Computed values

| Formula | Space group | System | Functional | Remark | Result | expt. |
|---|---|---|---|---|---|---|
| half-Heusler ScPdSb | F-43m | Ti substituting for Sc, 1 in 8 | r²SCAN+D3(BJ)-ATM | doubtful | calculated largest E$_{g}$ near the Fermi energy 0.347 eV | undoped ScPdSb (F-43m): band gap 0.23 eV |
| Ga$_{3}$ScO$_{6}$ | R$\bar{3}$ | - | GGA-PBE | doubtful: it includes the strain energy of another functional's geometry | formation enthalpy -2.1 eV/atom | - |
| MgGeO$_{3}$ | C2/m | - | GGA-PBE | doubtful | hole effective mass (harmonic mean over directions) 1.313 mₑ | - |
| Ca$_{3}$SrO$_{4}$ | R$\bar{3}$m | (11$\bar{2}$0) slab, t$_{film}$ = 3.4 Å | GGA-PBE | doubtful: it includes the strain energy of another functional's geometry | surface energy per unit area 1.1 J m⁻² | - |
| AlGaO$_{3}$ | R3c | F dopant on an O site, F doping level: 16.7% | DFT-LDA | - | a-axis length 4.984 Å; cell parameter along the c axis 13.19 Å; mean dopant-site bond length (CN = 4) 2.146 Å; ΔV$_{atom}$/V$_{atom}$ 6.348 % | - |
| moissanite-6H (SiC) | - | neutral interstitial Cu, 48-atom supercell, Si-rich conditions | WC | doubtful: it includes the strain energy of another functional's geometry | defect formation energy 5.6 eV | - |
| IrPd2NiGe2 | P21/m | - | DFT-LDA | - | near-Fermi-level density of states (DOS, window half-width ≈ 0.4 eV) 0.398 states/eV per atom | - |
| SnTiBa$_{2}$O$_{6}$ | Fm$\bar{3}$m | Ga dopant on a Sn site, sublattice concentration 1/4 | r²SCAN | - | a-axis length 8.106 Å; mean dopant-site bond length (CN = 6) 2.058 Å; ΔV$_{atom}$/V$_{atom}$ -0.943 % | - |
| GaInNAs | P3m1 | (11$\bar{2}$0) slab, t$_{film}$ = 3.8 Å | GGA-PBEsol | - | mean NN distance 2.030 Å; extent of the slab's atomic coordinates along the surface normal 2.967 Å; minimum distance between any two atoms 1.834 Å | - |
| AlGa$_{2}$P$_{3}$ | I$\bar{4}$m2 | (100) slab, t$_{film}$ = 5.8 Å | PBE+D3 | - | CBM depth below vacuum 5.1 eV | - |
| TiHfCN | P4/mmm | (110) surface, 4.5 Å film | GGA-PBE | - | near-Fermi-level density of states (DOS, window half-width ≈ 0.2 eV) 0.326 states/eV per atom | - |
| Cu$_{2}$KRbO$_{4}$ | Amm2 | - | GGA-PBEsol | - | a-axis length 5.414 Å; lattice constant b 4.658 Å; cell parameter along the c axis 11.59 Å; density 3.586 g/cm^3; mean NN distance 2.041 Å; minimum distance between any two atoms 1.818 Å | - |